First-principles data

Within hybrid DFT (HSE06), Pb<sub>2</sub>Zn<sub>4</sub>SSe<sub>5</sub> (No. 8) is found to have a computed smallest direct gap of 2.411 eV.
AlB<sub>3</sub>N<sub>4</sub> (No. 160) was studied in hybrid DFT (HSE06), where its computed smallest direct gap equals 5.527 eV.
Within GW (G0W0@HSE06), Ba<sub>2</sub>AgLiTe<sub>2</sub>F<sub>2</sub> (No. 115) (+6.75% [001]/[100] shear strain) is found to have a computed smallest direct gap of 3.484 eV and a median energy of the optical transitions of 6.428 eV.
YGaN2 (P3m1) (at 3 GPa) was studied in DFT (PBEsol), where its computed smallest direct gap equals 1.224 eV.
Within r2SCAN+D3(BJ), C<sub>3</sub>BrN (No. 11) (at a pressure of 8 GPa) is found to have a computed smallest direct gap of 2.886 eV.
CuGa<sub>4</sub>AlTe<sub>8</sub> (No. 111) (uniaxially strained by -1.5% along [001]) was studied in hybrid DFT (HSE06), where its computed smallest direct gap equals 1.112 eV and its median energy of the optical transitions equals 4.729 eV.
Within hybrid DFT (HSE06), Ba<sub>2</sub>MgS<sub>2</sub>Br<sub>2</sub> (No. 139) (+3.6% (001) biaxial strain, out-of-plane dimension fixed) is found to have a computed smallest direct gap of 3.862 eV, an energy relative to the unstrained cell of 20.77 meV/atom and a mean in-plane stress, positive in tension of 2.956 GPa.
C<sub>4</sub>H<sub>3</sub>N<sub>3</sub> (No. 7) was studied in RS-DDH, where its computed smallest direct gap equals 7.189 eV.
Within DFT (r2SCAN), Si<sub>2</sub>Ge<sub>3</sub> (No. 160) (at a pressure of 6 GPa) is found to have a computed smallest direct gap of 1.261 eV.
Within PBE0@PBE, MgZn<sub>5</sub>Se<sub>6</sub> (No. 156) is found to have a computed smallest direct gap of 3.202 eV.
In experiments on unstrained SiO2 (P42/mnm), the optical gap is 8.75 eV (single crystal, 290 K, optical absorption threshold). Within DFT (PBEsol), silica (No. 9) (+1.5% [010]/[001] shear strain) is found to have a computed smallest direct gap of 5.604 eV.
rhombohedral HgPtF6 (R-3, rhombohedral) was studied in PBE0, where its computed smallest direct gap equals 4.523 eV.